Calculated properties

CuAl2 (space group P-3m1, No. 164) by DFT (PBEsol) → Debye temperature ΘD from the average sound velocity 480.2 K; vs lab value: CuAl2 (I4/mcm): Debye temperature = 402 K (single crystal, from elastic constants, pulse-echo-overlap elastic constants at 4.2 K)
Pd2HfSi2 (space group I4/mmm, No. 139) by DFT (LDA) → D(E) averaged from about 0.2 eV below to about 0.2 eV above EF 0.485 states/eV per atom
ScAl2N3 (space group P3m1) by r2SCAN+SOC → mh* (harmonic average over directions) 1.780 m_0
CuIrTa2 (space group I4/mmm, No. 139) by SevenNet-0 (machine-learned potential) → c11 212.7 GPa, c12 155.0 GPa, c13 192.8 GPa, c33 271.6 GPa, c44 63.41 GPa
CaGe (space group Cmcm, No. 63) by BLYP (remark: doubtful) → mean carrier speed at the Fermi energy 3.930 10⁵ m/s
rocksalt HfN (space group Fm-3m, No. 225) by DFT (r2SCAN) → average volume per atom 11.6 A^3/atom; vs lab value: volume = 11.53 Å³/atom (diffraction)
SnPd2Au (space group P-6m2, No. 187) by r2SCAN+SOC → D(E) averaged from about 0.2 eV below to about 0.2 eV above EF 0.309 states/eV per atom, mean carrier speed at the Fermi energy 6.865 10⁵ m/s
ZnBeS2 (space group P-4m2, No. 115), -3.6% [001] uniaxial strain by hybrid DFT (HSE06) → calculated band-gap energy 4.04 eV